- scandium chromite (ScCrO$_3$) (space group #161): DFT (r2SCAN) magnetic moment 0.0 μB per atom
- RbFe$_2$F$_7$ (space group #127): r2SCAN+U calculated VBM–CBM gap 3.9 eV
- iridium disulfide (IrS$_2$) (space group #62): DFT (r2SCAN) E$_{form}$ -0.5 eV/atom; vs measured: formation enthalpy -33 kcal/mol, or -0.477 eV/atom (298 K)
- yttrium fluorosulfide (YSF) (space group #166): DFT-PBE E$_{form}$ -3.0 eV/atom
- LaUSb$_2$S$_2$ (space group #129): DFT (r2SCAN) ρ 7.37 g/cm3, energy relative to competing phases 4 meV/atom, E$_{coh}$ per atom 4.96 eV/atom, total density of states (TDOS) at E$_F$ 0.35 per eV per atom
- Ag3CuF6 (space group P-3m1): DFT (r2SCAN) V/N 15 Å³ per atom
- LiLaMgIrO$_6$ (space group #146): DFT (r2SCAN) (remark: the magnetic order is undecided) highest magnetic moment on any atom 1.09 μB, magnetisation μ$_{0M}$ 0.00 T
- Li3AlTiO5 (space group Pna21): DFT (r2SCAN) E$_{form}$ -2.9 eV/atom
- ordered ZrI$_{0.5}$Br$_{1.5}$ (space group #6): r2SCAN+rVV10 E$_{form}$ -1.4 eV/atom
- Na$_2$SiSe$_3$ (space group #5): DFT (r2SCAN) ρ 3.24 g/cm3, E$_{coh}$ per atom 3.37 eV/atom
- LuPt$_2$B (space group #180): DFT (r2SCAN) ρ 15.17 g/cm3, energy relative to competing phases -81 meV/atom, E$_{coh}$ per atom 6.55 eV/atom, total density of states (TDOS) at E$_F$ 0.19 per eV per atom
- TlAlTi$_2$O$_6$ (space group #8): r2SCAN+rVV10 V/N 13 Å³ per atom
- lithium potassium molybdate (KLiMoO$_4$) (space group #173): DFT (r2SCAN) E$_{form}$ -2.3 eV/atom
- KFe$_2$Te$_2$ (space group #65): DFT (r2SCAN) V/N 26 Å³ per atom
- BaMnCl$_6$ (space group #148): DFT-PBE E$_{form}$ -1.5 eV/atom
- TlAgSe (space group #62): r2SCAN+rVV10 magnetic moment 0.0 μB per atom
- Na2AgYCl6 (space group R-3): DFT (r2SCAN) E$_{form}$ -2.0 eV/atom
- Cs$_{12}$Ag$_2$S$_5$ (space group #12): DFT-PBE E$_{form}$ -0.8 eV/atom
- TaRe (space group #227): DFT-PBE shear modulus G 122 GPa, Young's modulus of elasticity 319 GPa
- FeCuBe$_4$ (space group #216): DFT (r2SCAN) magnetic moment 0.0 μB per atom
- Be2CrF7 (space group P63/mmc): r2SCAN+U E$_{form}$ -3.3 eV/atom
- ordered Zr$_{0.5}$Ti$_{0.5}$Be$_2$ (space group #216): DFT (r2SCAN) E$_{form}$ -0.2 eV/atom
- barium gallate (BaGa$_2$O$_4$) (space group #182): DFT (r2SCAN) V/N 16 Å³ per atom
- Th$_2$HfTe$_7$ (space group #11): r2SCAN+rVV10 V/N 36 Å³ per atom
- α-NaFeO2 (space group R-3m): DFT (r2SCAN) magnetic moment 0.0 μB per atom; vs measured: saturation moment per atom 1.25 μB (in a saturating field, pulsed-field magnetization to 25 T)
- BaPdGe (space group #198): DFT-PBE V/N 27 Å³ per atom
- zirconium oxysulfide (ZrOS) (space group #156): r2SCAN+rVV10 ρ 4.56 g/cm3, energy relative to competing phases 229 meV/atom, E$_{coh}$ per atom 6.58 eV/atom; vs measured: ZrOS (cubic, P213): density 4.87 g/cm³
- Rb$_2$KTlF$_6$ (space group #225): hybrid DFT (HSE06) calculated direct band gap 6.00 eV, ρ 4.30 g/cm3, energy relative to competing phases 27 meV/atom
- BaMnSi (space group P4/nmm): DFT (r2SCAN) relative gain in the moments on expanding the lattice by 1% in volume 0.13 %
- sulfur tetrachloride (SCl$_4$) (space group #160): r2SCAN+D4 E$_{form}$ -0.3 eV/atom
- Ba$_3$Bi$_2$CrO$_3$ (space group #187): DFT (r2SCAN) magnetic moment 0.0 μB per atom
- FeGaF6 (space group Fm-3m): DFT (r2SCAN) calculated direct band gap 2.71 eV